First-principles data

| crystal | space group | case | functional | remark | result | measured |
|---|---|---|---|---|---|---|
| ordered Ga<sub>0.5</sub>Al<sub>0.5</sub>As | Cm, #8 | ε<sub>biax</sub> = -0.8% in the (100) plane | DFT-PBEsol | - | hole mass (harmonic mean over directions) 0.183 m_e; energy relative to the unstrained cell 1.554 meV/atom; mean in-plane stress, positive in tension -1.335 GPa | - |
| zinc blende InP | - | ε<sub>biax</sub> = -0.5% in the (001) plane | DFT-PBE | - | calculated band gap 0.45 eV | unstrained InP (zincblende, F-43m): band gap 1.41 eV (0 K) |
| Sr<sub>2</sub>TiNbO<sub>6</sub> | P4/mmm, #123 | - | SCAN | - | density of states within about 0.2 eV of the Fermi level 0.204 states/eV per atom | - |
| Ga7N2P5 | R3m | +0.5% biaxial strain in the (0001) plane | GFN1-xTB (tight binding) | - | volume 20.1 Å³/atom | - |
| GeBiSbTe4 | I-4m2 | - | PET-OMat-S (machine-learned potential) | - | volume 33.2 Å³/atom | - |
| SnZnSe<sub>2</sub> | P-6m2, #187 | - | DFT (LDA) | - | hole mass (harmonic mean over directions) 0.679 m_e | - |
| hcp Co | P63/mmc | +2% biaxial strain in the (0001) plane | DFT-PBEsol | - | net moment 1.59 μB/atom | unstrained Co (P63/mmc): saturation moment per atom 1.73 μB (bulk value) |
| ZnAl2Se4 | I-4 | -3% uniaxial strain along [001], other dimensions held | DFT (r2SCAN) | - | hole mass (harmonic mean over directions) 0.457 m_e; energy relative to the unstrained cell 4.807 meV/atom; uniaxial stress, positive in tension -2.154 GPa | - |
| Cs<sub>2</sub>AgPBr<sub>6</sub> | P4/mmm, #123 | - | SevenNet-l3i5 (machine-learned potential) | without LO-TO splitting | top optical phonon 248 cm-1 | - |
| ilmenite-type SnMnO3 | R-3 | - | DFT-PBEsol | not the ground state; doubtful | density of states within about 0.2 eV of the Fermi level 0.036 states/eV per atom; spin polarisation near the Fermi level 87.18 % | - |
| AlGaMgO<sub>4</sub> | R3m, #160 | pressurized to 3 GPa | DFT-PBEsol | - | lattice constant a 3.131 Å; lattice constant c 25.16 Å; density 4.315 g/cm³; mean distance to the nearest neighbour 1.918 Å; shortest distance from Al to its first shell of neighbours 2.017 Å; longest distance from Al to its first shell of neighbours 2.024 Å | - |
| BaZnO<sub>2</sub> | P3<sub>1</sub>21, #152 | - | vdW-DF2 | - | calculated smallest direct gap 2.173 eV | - |
| MgCuCl4 | - | sheet | SevenNet-0 (machine-learned potential) | - | lowest optical phonon at the zone centre (negative if imaginary) -34.88 cm⁻¹ | - |
| TiPt<sub>3</sub>Si<sub>3</sub>Ge | Pm, #6 | under uniaxial strain of -1% in the [010] direction | DFT-PBEsol | - | density of states within about 0.2 eV of the Fermi level 0.564 states/eV per atom | - |
| anti-CdCl2-type Cs2O | R-3m | at 1.5 GPa | PBE+D3 | - | volume 31.6 Å³/atom | Cs2O (R-3m) at ambient pressure: volume 33.10 Å³/atom (diffraction) |
| BiFeO<sub>3</sub> | R3c, #161 | ε<sub>biax</sub> = -1% in the (0001) plane | HSEsol | not the ground state | largest spin moment on one atom 3.989 μB | BiFeO3 (R3c): ordered moment 3.9 μB (for Fe, give or take 0.2, including the spin that spreads onto neighbouring oxygen, at 5 K, by inelastic neutron scattering, on a single crystal) |
| In2O2ClBr | Pmm2 | - | DFT (LDA) | - | lowest optical phonon at the zone centre (negative if imaginary) 51.32 cm⁻¹ | - |
| FeB-type MnB | - | under uniaxial strain of +1% in the [100] direction | DFT-PBE | - | longest distance from Mn to its first shell of neighbours 2.223 Å; mean transverse strain -0.254 % | - |
| stannite Cu<sub>2</sub>ZnGeTe<sub>4</sub> | - | under uniaxial strain of -1.5% in the [001] direction | DFT-PBEsol | - | mean transverse strain 0.572 % | - |
| ordered Ga<sub>0.125</sub>Al<sub>0.875</sub>N | Pmm2, #25 | - | DFT-PBEsol | - | longest distance from Ga to its first shell of neighbours 1.947 Å | - |
| TiSiC<sub>2</sub> | P6<sub>3</sub>mc, #186 | - | SevenNet-0 (machine-learned potential) | - | shear modulus (Hill average) 67.99 GPa; Young's modulus (Hill average) 182.5 GPa; elastic constant C11 319.2 GPa; elastic constant C12 161.3 GPa; elastic constant C13 143.4 GPa; elastic constant C33 228.6 GPa | - |
| ordered Al<sub>0.75</sub>In<sub>0.25</sub> | I4/mmm, #139 | biaxially strained by +2% in the (001) plane, cell otherwise fixed | DFT-PBEsol | - | lowest optical phonon at the zone centre (negative if imaginary) 118.7 cm⁻¹ | - |
| MAX-phase Cr<sub>2</sub>AlC | - | pressurized to 3 GPa | DFT-PBEsol | - | volume 10.6 Å³/atom | - |
| ordered Ga<sub>0.5</sub>Al<sub>0.5</sub>P<sub>0.5</sub>As<sub>0.5</sub> | Pmm2, #25 | ε<sub>biax</sub> = +1% in the (001) plane | GW (G0W0 from PBE) | - | calculated band gap 1.94 eV | - |
| ordered Ta<sub>0.5</sub>Nb<sub>0.5</sub>MoP<sub>2</sub> | Imm2, #44 | ε<sub>biax</sub> = -1.6% in the (100) plane | DFT-PBE | - | lattice constant a 3.330 Å; lattice constant b 12.87 Å; lattice constant c 5.590 Å; density 8.178 g/cm³; mean distance to the nearest neighbour 2.461 Å; shortest distance from Mo to its first shell of neighbours 2.445 Å | - |
| PbSnO2 | P4/nmm | -0.8% biaxial strain in the (001) plane | PET-OMAD-S+D3(BJ) (machine-learned potential) | - | volume 17.2 Å³/atom | - |
| KLiSe2 | P63/mmc | on the lattice of KLiS2 | DFT-PBEsol | - | calculated band gap 0.75 eV | - |
| TiCr<sub>2</sub>O<sub>6</sub> | P4<sub>2</sub>/mnm, #136 | - | PBE+U | - | net moment 0.44 μB/atom | - |
| Ta<sub>4</sub>VC<sub>5</sub> | C2/m, #12 | - | DFT-PBEsol | doubtful: it includes the strain energy of another functional's geometry | energy of formation -0.61 eV/atom | - |
| HgO | P3221 | +1.5% biaxial strain in the (0001) plane | DFT (LDA) | without LO-TO splitting | top optical phonon 561 cm-1 | - |
| ordered Hf<sub>0.6</sub>Ti<sub>0.4</sub>Te<sub>2</sub> | P-3m1, #164 | - | PBE+D3(BJ) | - | energy of formation -0.77 eV/atom | - |
| ordered GaP<sub>0.25</sub>As<sub>0.75</sub> | Pmm2, #25 | - | DFT-PBEsol | - | volume 22.0 Å³/atom | - |